Simulation summary

## Ag16ZnIn15Se16S15At [P1, #1]
HSEsol results
calculated band gap: 1.16 eV

## Bi16AuZr15O56 [P1, #1]
HSE06 results
calculated band gap: 1.31 eV

## Zn2(AsO4)(OH) [Pnnm, #58]
r2SCAN results
formation energy: -1.49 eV per atom
experiment: formation enthalpy = -1402 kJ/mol (powder, 298.15 K, acid-solution calorimetry in 5 N HCl)

## MgZrRh2(110) surface [Fm-3m, #225]
PBEsol results
work function: 4.20 eV

## Ca3In4O9 [C2/m, #12]
HSE06 results
calculated least direct gap: 3.76 eV

## LaAlO3 [Imma], (211) surface
r2SCAN results
surface energy: 1.64 J/m²

## YTaBe2Si2 [P-3m1, #164]
r2SCAN results
shear modulus: 110 GPa
Young's modulus: 260 GPa

## Ta2CuAl3 [P6_3/mmc, #194]
r2SCAN results
spin polarisation of the current, negative for the minority spin: 0.00 %
lowest plasma frequency of any direction: 2.02 eV
highest plasma frequency of any direction: 3.25 eV
resistivity times mean free path: 36.9 10⁻¹⁶ Ω m²
resistivity times mean free path, along the best axis: 23.0 10⁻¹⁶ Ω m²
resistivity times mean free path, along the worst axis: 53.0 10⁻¹⁶ Ω m²